{"formula": "tetragonal Cs10Cu5O8", "sg": "#87", "xc": "DFT-r2SCAN", "cell volume per atom [Å³/atom]": 31.5}
{"formula": "cubic EuIrAgH6", "sg": "#216", "xc": "DFT-r2SCAN", "cell volume per atom [Å³/atom]": 10.4}
{"formula": "tetragonal Sc2Ni2SnTe", "sg": "#115", "xc": "DFT-PBE", "cell volume per atom [Å³/atom]": 19.3}
{"formula": "BaGd2O4", "sg": "Cmcm", "xc": "DFT-PBE", "cell volume per atom [Å³/atom]": 16.7}
{"formula": "trigonal PbO2", "sg": "#150", "xc": "DFT-PBE", "cell volume per atom [Å³/atom]": 13.6, "experiment": "PbO2 (P42/mnm): volume = 13.87 Å³/atom (diffraction)"}
{"formula": "monoclinic Fe5CoP2", "sg": "#5", "xc": "DFT-r2SCAN", "cell volume per atom [Å³/atom]": 11.3}
{"formula": "rhombohedral Ba3Re2O9", "sg": "#166", "xc": "DFT-PBE", "cell volume per atom [Å³/atom]": 14.3}
{"formula": "orthorhombic TlLuCo2O6", "sg": "#26", "xc": "DFT-r2SCAN", "cell volume per atom [Å³/atom]": 10.2}
{"formula": "cubic Na3Al3P4", "sg": "#215", "xc": "r2SCANh", "cell volume per atom [Å³/atom]": 20.7}
{"formula": "rhombohedral Ba2MgMoO6", "sg": "#166", "xc": "r2SCAN+rVV10", "cell volume per atom [Å³/atom]": 13.6}
{"formula": "tetragonal La3BC3", "sg": "#123", "xc": "DFT-r2SCAN", "cell volume per atom [Å³/atom]": 18.7}
{"formula": "tetragonal BaSr3Sb2O", "sg": "#107", "xc": "DFT-r2SCAN", "cell volume per atom [Å³/atom]": 32.1}
{"formula": "hexagonal Sc6AlSn", "sg": "#187", "xc": "DFT-PBE", "cell volume per atom [Å³/atom]": 22.4}
{"formula": "orthorhombic Ca2FeC", "sg": "#71", "xc": "r2SCAN+rVV10", "cell volume per atom [Å³/atom]": 24.2}
{"formula": "K5Au4Se8Cl", "sg": "P4/m", "xc": "DFT-r2SCAN", "cell volume per atom [Å³/atom]": 28.2}
{"formula": "hexagonal CsGeF5", "sg": "#176", "xc": "DFT-PBE", "cell volume per atom [Å³/atom]": 21.6}
{"formula": "orthorhombic LiAlS2", "sg": "#33", "xc": "DFT-HSE06", "cell volume per atom [Å³/atom]": 19.9}
{"formula": "Cs2RaSrI6", "sg": "P21/c", "xc": "r2SCAN+rVV10", "cell volume per atom [Å³/atom]": 51.3}
{"formula": "tetragonal LaIrB", "sg": "#129", "case": "no spin", "xc": "DFT-PBE", "cell volume per atom [Å³/atom]": 20.4}
{"formula": "triclinic K2Ag4Cr3O12", "sg": "#1", "xc": "r2SCAN+U", "cell volume per atom [Å³/atom]": 15.3}
{"formula": "La2MgCu2", "sg": "P4/mbm", "xc": "DFT-r2SCAN", "cell volume per atom [Å³/atom]": 24.7, "experiment": "volume = 24.86 Å³/atom (diffraction)"}
{"formula": "monoclinic ScZr2Br2Cl5", "sg": "#5", "xc": "r2SCAN+rVV10", "cell volume per atom [Å³/atom]": 25.7}
{"formula": "tetragonal Li2CoGa4", "sg": "#123", "xc": "DFT-r2SCAN", "cell volume per atom [Å³/atom]": 14.9}
{"formula": "tetragonal Fe4IrPtSi2", "sg": "#115", "xc": "DFT-r2SCAN", "cell volume per atom [Å³/atom]": 12.5}